Compound; Symmetry; Method; Volume [Å³/atom]; experiment
hexagonal barium arsenide BaAs2; P6/mmm; TPSS; 29; BaAs2 (Pc): volume 28.99 Å³/atom (diffraction)